HSE06 gives Ba4Ti3Si(BO3)8 (space group R-3c) a computed band gap of 4.35 eV. r2SCAN gives InW2N5 (space group P3) an enthalpy of formation of -0.28 eV per atom. r2SCAN gives TaFe3Co8Ga4 (space group P4/mmm) an enthalpy of formation of -0.20 eV per atom. r2SCAN gives Th4NiBC2 (space group Amm2) a bulk modulus B of 107 GPa. r2SCAN gives Y2Ti2Si3 (space group C2/c) a magnetic moment of 0.25 Bohr magnetons per atom. r2SCAN predicts that Cu3O2 (space group Cmmm) has a maximum magnetic moment on an individual atom of 0.58 μ_B, a volume magnetization μ0M of 0.00 T and an energy of the lowest non-ferromagnetic order relative to the ferromagnetic state of -32.9 meV per magnetic atom. r2SCAN predicts that La3Rh2Ge4 (space group C2/m) has a bulk modulus B of 89 GPa. r2SCAN gives Ca4HfAs4 (space group P212121) a mass per unit volume of 4.59 g/cm^3, an E_compound − E_competing phases of 39 meV atom⁻¹ and a cohesive energy of 4.24 eV per atom. r2SCAN+U gives BiMnO3 (space group P21/m) a volume of 13.6 Å3/atom. r2SCAN+rVV10 predicts that AgZnBSe3 (space group I212121) has an enthalpy of formation of -0.35 eV per atom. r2SCAN+rVV10 predicts that AlTaWO7 (space group Pnna) has an enthalpy of formation of -2.83 eV per atom. r2SCAN gives TcN (space group Pm-3m) a mass per unit volume of 8.59 g/cm^3, an E_compound − E_competing phases of 57 meV atom⁻¹, a cohesive energy of 5.63 eV per atom and a D(EF) of 0.69 per eV per atom. r2SCAN predicts that chalcopyrite CuGaSe2 (space group I-42d) has a volume of 21.8 Å3/atom. As measured, CuGaSe2 (I-42d) has a volume of 21.76 Å³/atom (293 K, diffraction). r2SCAN predicts that Zr2RuO6 (space group P21/c) has an enthalpy of formation of -2.85 eV per atom. r2SCANh gives BaMgS2 (space group I-42d) a magnetic moment of 0.00 Bohr magnetons per atom. r2SCAN predicts that FeScGaAlN4 (space group I4/mmm) has a mass per unit volume of 5.40 g/cm^3, an E_compound − E_competing phases of 330 meV atom⁻¹ and a cohesive energy of 5.11 eV per atom. r2SCAN+U predicts that Sr3NiO4 (space group R-3c) (remark: the magnetic order is undecided) has a magnetic moment of 0.00 Bohr magnetons per atom. r2SCAN+rVV10 predicts that VNi3P3 (space group Pbam) has a mass per unit volume of 6.15 g/cm^3, an E_compound − E_competing phases of -13 meV atom⁻¹, a cohesive energy of 4.99 eV per atom and a D(EF) of 0.35 per eV per atom. r2SCAN gives CdTiN2 (space group I41/amd) a volume of 11.5 Å3/atom. r2SCAN+rVV10 gives In2SbTe5 (space group P1) a volume of 35.5 Å3/atom. r2SCAN predicts that Sr6Ni3O10 (space group Immm) (remark: the magnetic order is undecided) has a maximum magnetic moment on an individual atom of 0.91 μ_B, a volume magnetization μ0M of 0.09 T, an unsigned degree of spin polarisation at EF of 40 % and an energy of the lowest non-ferromagnetic order relative to the ferromagnetic state of 0.0 meV per magnetic atom. r2SCAN gives RuNb2O6 (space group P21212) a magnetic moment of 0.00 Bohr magnetons per atom. r2SCAN+DMFT at 600 K with U = 4 eV predicts that BaMoO3 (space group R-3m) (u: 4.0, double counting: following, bands: r2scan, kelvin: 600) has a minimum of the magnetic-ion character at the VBM and at the CBM (DMFT, 0 if gapless or if the gap is set by a wide band) of 0.00 %. r2SCAN+U predicts that ZrV2O6 (space group Pbca) (remark: the magnetic order is undecided) has a magnetic moment of 0.22 Bohr magnetons per atom. r2SCAN predicts that Cu6Sn (space group P21/m) has a volume of 13.5 Å3/atom. r2SCAN+rVV10 predicts that SiTeO5 (space group P-3c1) has an enthalpy of formation of -1.87 eV per atom. r2SCAN+U predicts that calcite-type SrCO3 (space group R-3c) has an enthalpy of formation of -2.50 eV per atom. In the lab, SrCO3 (strontianite, Pnma) shows a formation enthalpy of -1216 kJ/mol (298.15 K). r2SCAN predicts that larnite (Ca2SiO4) has a rigidity modulus of 56 GPa and a tensile modulus of 145 GPa. Measurements on Ca2SiO4 (phase not stated) find a Young's modulus of 140 GPa. r2SCAN gives Sc12Ni5In (space group Immm) an enthalpy of formation of -0.37 eV per atom. r2SCAN gives TiW2Mn2 (space group R-3m) a magnetic moment of 0.00 Bohr magnetons per atom. r2SCANh predicts that CaCu2O2 (space group I41/amd) has a computed band gap of 2.48 eV. r2SCAN+DMFT at 600 K with a fixed double counting predicts that cubic NiS2 (double counting: fixed, bands: r2scan, kelvin: 600) has a minimum of the magnetic-ion character at the VBM and at the CBM (DMFT, 0 if gapless or if the gap is set by a wide band) of 0.00 %.